TiSiC2 in P6_3mc, #186, -1.6% uniaxial strain along [0001] | MACE-MPA-0 (machine-learned potential) | volume: 11.5 Å³/atom
alpha-cristobalite SiO2 | DFT-PBEsol | energy of formation: -2.85 eV/atom; vs experimental value: formation enthalpy -906.9 kJ/mol, or -3.1331 eV/atom (α-cristobalite, 298 K)
GaAl2PAs2 in P3m1, #156, +0.75% uniaxial strain along [0001] | DFT-PBE | lattice constant a: 3.995 Å | lattice constant c: 9.880 Å | density: 3.703 g/cm³ | mean distance to the nearest neighbour: 2.438 Å | shortest distance from As to its first shell of neighbours: 2.463 Å | longest distance from As to its first shell of neighbours: 2.495 Å
galena (PbS) in Fm-3m, #225, at 3 GPa | AM05 | volume: 25.2 Å³/atom; vs experimental value: PbS (Fm-3m) at ambient pressure: volume 26.06 Å³/atom (250 K, diffraction)